vdW-DF-cx run on AgCuS in Cmcm finished: calculated direct gap Eg,dir = 0.362 eV [measured: AgCuS (room-temperature orthorhombic (beta), Cmc21): band gap 0.9 eV (optical diffuse reflectance)]
CHGNet 0.3.0 (machine-learned potential) run on hexagonal close-packed Ni finished: volume per atom = 10.7 Å3/atom [measured: Ni (Fm-3m): volume 10.94 Å³/atom (diffraction)]
PBE run on (100)-oriented NiCuAl surface in Imm2, 4.1 Å film finished: DOS near EF (about ±0.2 eV) = 0.861 states/eV per atom
PET-MAD-S 1.6 (machine-learned potential) run on Hf₂ZrW₃N₆ in P3 finished: vt (polycrystal) = 3.483 km s⁻¹, Debye temperature from elastic constants = 509.0 K
vdW-DF-C09 run on ordered Mg₀.₅Cd₀.₂₅Zn₀.₂₅O in Cmmm, F substitutional on O (next to 2 Cd, 2 Mg and 2 Zn), under -2% of biaxial strain in the (110) plane, 25% F finished: calculated energy gap between occupied and unoccupied states = 0.000 eV
PET-OMat-S+D3(BJ) (machine-learned potential) run on ordered GaTe₀.₅Se₀.₅ in P3m1 finished: single-crystal elastic constant C44 = 10.61 GPa
PBE run on NiTi₂, (111)-oriented film, about 10 Å thick, with W for the outermost Ti finished: mean nearest-neighbour distance = 2.453 Å, out-of-plane distance between the outermost atoms = 7.408 Å, nearest-neighbour distance from a substitution site to the rest of the slab = 2.386 Å
r²SCAN run on Ga₂AlP₂As in P3m1, neutral Ga self-interstitial, 24-atom cell, from the pure elements (remark: doubtful: it includes the strain energy of another functional's geometry) finished: energy of formation = 3.54 eV
LDA run on TiS2 in P-3m1 finished: formation energy = -1.55 eV/atom [measured: formation enthalpy -407.1 kJ/mol, or -1.406 eV/atom (hexagonal, 298 K)]
MS2 run on Cs2TeSe4 in C2/m finished: effective mass of electrons = 0.45 mₑ
PBE run on PdCu₃ in P4/mmm, under -2% of biaxial strain in the (001) plane finished: DOS near EF (about ±0.4 eV) = 0.365 states/eV per atom
RPBE run on beta-Ga2O3 in C2/m, (100) surface, 11.9 Å film finished: CBM depth below vacuum = 4.53 eV [measured: electron affinity 4 eV (single crystal, (100) face, photoemission spectroscopy)]
PBE0@PBE run on (112̄0)-oriented wurtzite AlP surface in P6₃mc, 15.5 Å film finished: calculated energy gap = 3.29 eV [measured: bulk AlP (zincblende, F-43m): band gap 2.45 eV (298 K, indirect)]
r²SCAN run on RuIn₃ in P4₂/mnm finished: volume per atom = 22.6 Å3/atom
optB88-vdW run on Mo3NbS8 in P-6m2, P substituting for S (site 4 of 4), 4.17% P (remark: doubtful) finished: DOS near EF (about ±0.4 eV) = 0.269 states/eV per atom
HSE06@PBE run on (112̄0)-oriented InGaAlP₃ surface in P3m1, 8.0 Å film finished: VBM depth below vacuum = 5.91 eV
r²SCAN run on GaBSb2 in R3m finished: volume per atom = 23.3 Å3/atom
PBE+D3(BJ) run on ordered FeS₀.₅Se₀.₅ in P4mm, ultrathin sheet, 2 layers (remark: doubtful) finished: work function = 4.80 eV
vdW-DF-cx run on KMnO2 in Pnma finished: calculated widest DOS gap near the Fermi level EF = 1.464 eV, calculated energy gap between occupied and unoccupied states = 1.464 eV
r²SCAN run on InAl2N3 in Cmc21, neutral Al vacancy (site 1 of 2), 24-atom cell, from the pure elements finished: energy of formation = 8.97 eV
PBEsol run on D019 WCo3 in P63/mmc, neutral N interstitial, 24-atom cell, W-rich finished: energy of formation = 0.78 eV
PBE run on NbV in Cmmm, (100) surface, 6.4 Å film finished: mean nearest-neighbour distance = 2.582 Å, slab thickness d between the centres of the outermost atoms = 4.737 Å, minimum atomic pair distance r_min = 2.491 Å
LDA run on ZrTiS2Se2 in P-3m1, neutral S vacancy, 24-atom cell, from the pure elements (remark: doubtful: it includes the strain energy of another functional's geometry) finished: energy of formation = 3.81 eV
HSE03 run on ordered CuIn₀.₅Ga₀.₅W₂O₈ in C2 (remark: doubtful: it includes the strain energy of another functional's geometry) finished: E_mix (ref. CuInW₂O₈ and CuGaW₂O₈, both C2/c) = 6.722 meV per atom
WC run on LaY₂N₃ in P3̄m1, S substitutional on N (next to 3 La and 3 Y), 1 in 12 (remark: doubtful: it includes the strain energy of another functional's geometry) finished: ΔE_sub = -0.37 eV
HSE06@PBE run on Li2HCl in R-3m, (11-20) surface, 8.3 Å film finished: CBM depth below vacuum = 1.42 eV
PBEsol run on CrNiSe₂ in P3̄m1 finished: DOS near EF (about ±0.4 eV) = 0.625 states/eV per atom, electron spin polarization in an energy window around EF = 40.68 %, largest on-site spin moment = 2.596 μB
PET-MAD-S 1.6+D3(BJ) (machine-learned potential) run on ordered MoS₁.₂₅Se₀.₇₅ in Pm, neutral Se-on-S antisite (site 1 of 5), 24-atom cell, from the pure elements finished: energy of formation = 0.46 eV
PW91 run on ScInAlAs₃ in P3m1, neutral Al-on-As antisite (next to 3 In and 3 Sc), 24-atom cell, from the pure elements (remark: doubtful: it includes the strain energy of another functional's geometry) finished: energy of formation = 2.06 eV
LDA run on wurtzite GaP in P63mc, neutral P vacancy, under -1.5% of biaxial strain in the (0001) plane, 36-atom cell finished: calculated widest DOS gap near the Fermi level EF = 0.510 eV, calculated energy gap between occupied and unoccupied states = 0.000 eV [measured: GaP (P63mc): band gap 2.19 eV (nanostructure, film, 10 K, photoluminescence excitation)]
PBEsol run on Ta₃WO₈ in C2/m finished: formation energy = -2.46 eV/atom
HSE06@PBE run on Ta₂O₅ in Cmmm, neutral O self-interstitial, 28-atom cell finished: calculated widest DOS gap near the Fermi level EF = 4.020 eV, calculated energy gap between occupied and unoccupied states = 4.020 eV [measured: Ta2O5 (phase not stated): band gap 4.0 eV (n-type)]